First-principles data

K2TiWN4 (space group I-4)
functional: GGA-PBEsol
volume: 17 A^3/atom

Pb2MgI6 (space group P-31m)
functional: rev-vdW-DF2
enthalpy of formation: -1.1 eV atom⁻¹

RbCsHgTe (space group F-43m, no. 216)
functional: HSE
enthalpy of formation: -0.8 eV atom⁻¹

orthorhombic vanadia (space group Pmmn, no. 59), (100) plane strained biaxially by -1.5%
functional: HSE
calculated minimum direct band gap: 3.624 eV
measured: unstrained V2O5 (Pmmn): smallest direct gap 2.3 eV (powder, diffuse reflectance)

LaCu2Ga2 (space group I4/mmm, no. 139)
functional: HSE
lowest Γ-point phonon frequency excluding acoustic modes (imaginary reported as negative): 44.82 cm⁻¹

Sn2AsTe (space group R-3m, no. 166)
functional: BEEF-vdW
volume: 29 A^3/atom

Ba2ZnSn (space group Fm-3m, no. 225)
functional: SevenNet-0 (machine-learned potential)
lowest Γ-point phonon frequency excluding acoustic modes (imaginary reported as negative): 20.11 cm⁻¹

In2PbICl5 (space group P1, no. 1)
functional: r²SCAN
G_VRH: 4.94 GPa
aggregate Young's modulus Y (VRH): 12.90 GPa
frequency of the highest optical mode at Γ in the computed cell: 264.3 cm⁻¹
E_mix (ref. In2PbI6 and In2PbCl6, both R3): 14.42 meV per atom
Voigt-Reuss-Hill Poisson ratio ν_VRH: 0.305
polycrystalline longitudinal elastic wave velocity vl: 2.011 km s⁻¹

TiV4AlC2 (space group P-6m2, no. 187)
functional: optB86b-vdW
density of states N(E) averaged over approximately EF ± 0.2 eV: 0.937 states/eV per atom

SnSi7 (space group R3), +3% biaxial strain in the (0001) plane
functional: optPBE-vdW
E_strained − E_unstrained: 15.17 meV per atom
average in-plane stress (σxx + σyy)/2 (tensile > 0): 3.866 GPa

ordered Hf0.5Zr0.5SSe (space group Cm, no. 8)
functional: HSE06+D3
volume: 24 A^3/atom

Nb4MoSi (space group Cmmm, no. 65)
functional: r²SCAN
enthalpy of formation: -0.2 eV atom⁻¹

AlAsO4 (space group Cmcm)
functional: PET-OMAD-S (machine-learned potential)
volume: 11 A^3/atom
measured: AlAsO4 (P3121): volume 13.66 Å³/atom (diffraction)

Mg3Cd4S5Se2 (space group R3m, no. 160)
functional: r²SCAN
volume: 25 A^3/atom

KAlS2 (space group Ama2, no. 40)
functional: r²SCAN
frequency of the highest optical mode at Γ in the computed cell: 541.2 cm⁻¹

Cd2SiGeP4 (space group I-4)
functional: PET-OMAD-S (machine-learned potential)
bulk modulus K: 76 GPa